Simulation summary

Within r2SCAN+rVV10, SiC [P-6m2, #187] (under uniaxial strain of +1% in the [1-100] direction) is found to have a volume of 14 Å³ per atom. In experiments on unstrained SiC (R3m), the volume is 10.35 Å³/atom (diffraction).
Within PBE+D3(BJ), AuInCl4 [C2/m, #12] (0.5 GPa) is found to have a volume of 25 Å³ per atom.
Within MACE-MPA-0 (machine-learned potential), alpha-GeTe (6 GPa) (remark: doubtful) is found to have a volume of 25 Å³ per atom. Experiment gives GeTe (Fm-3m) at ambient pressure a volume of 27.16 Å³/atom (diffraction).
Within r2SCAN+D3(BJ), WSTe [Pm, #6] (under uniaxial strain of -1% in the [010] direction) is found to have a volume of 22 Å³ per atom.
beta-Ge3N4 [P63/m] was studied in SevenNet-0 (machine-learned potential), where its volume equals 13 Å³ per atom.
YPd2Si2 [I4/mmm] was studied in GGA-PBEsol, where its volume equals 17 Å³ per atom.
Within GGA-PBEsol, ε-FeSi [P213] (-1.5% uniaxial strain along [111]) is found to have a volume of 11 Å³ per atom.
FePtNi6 [Pmm2, #25] (-1% isotropic strain within the (010) plane) was studied in MACE-MPA-0 (machine-learned potential), where its volume equals 12 Å³ per atom.
Within GGA-PBEsol, PdPtP [P-62m, #189] is found to have a volume of 14 Å³ per atom.
Within GGA-PBEsol, fcc Ta is found to have a volume of 18 Å³ per atom. Measurements on Ta (P-421m) find a volume of 18.44 Å³/atom (295 K, diffraction).
ordered Ge0.2Si0.8C [R3m, #160] was studied in GFN1-xTB (tight binding), where its volume equals 11 Å³ per atom.
NbW3S8 [P-6m2, #187] (-2% isotropic strain within the (0001) plane) was studied in PBE+D3(BJ), where its volume equals 17 Å³ per atom.
Mg2ZnO3 [P-3m1, #164] (-1% isotropic strain within the (0001) plane) was studied in PET-OMAD-S (machine-learned potential), where its volume equals 11 Å³ per atom.
TlBiO3 [Pm-3m, #221] was studied in PW91, where its volume equals 16 Å³ per atom.
YNbO4 [P-4m2, #115] (8 GPa) was studied in GGA-PBE, where its volume equals 11 Å³ per atom. When YNbO4 (C2/c) at ambient pressure is measured, the volume is 12.22 Å³/atom (diffraction).
Ca3Gd2Co17Ge8 [Amm2, #38] was studied in PBE+U, where its volume equals 15 Å³ per atom.
Within PET-OMAD-S+D3(BJ) (machine-learned potential), CsO3Cl [Pmn21, #31] (+4.5% isotropic strain within the (100) plane) is found to have a volume of 19 Å³ per atom. In experiments on unstrained CsO3Cl (R3m), the volume is 19.67 Å³/atom (298 K, diffraction).
Within GGA-PBEsol, Sc2InN3 [C2/m, #12] is found to have a volume of 12 Å³ per atom.
Within GGA-PBEsol, double perovskite Sr2ZnTeO6 [I4/m, #87] is found to have a volume of 13 Å³ per atom.
Within Stillinger-Weber (force field), ordered Cd0.5Hg0.5Te [P-4m2, #115] (under uniaxial strain of -2% in the [100] direction) is found to have a volume of 34 Å³ per atom.
Within PW91, tetragonal BaTiO3 (under uniaxial strain of +1% in the [001] direction) is found to have a volume of 13 Å³ per atom. In experiments on unstrained BaTiO3 (P4mm), the volume is 12.85 Å³/atom (diffraction).
Pb4TiRuTa2O12 [I4/mmm, #139] was studied in r²SCAN, where its volume equals 13 Å³ per atom.
Within PET-OMAD-S (machine-learned potential), Mo6PtSi [Pm-3, #200] is found to have a volume of 15 Å³ per atom.
Within GGA-PBE, LaNi5In [P63/mmc, #194] is found to have a volume of 15 Å³ per atom.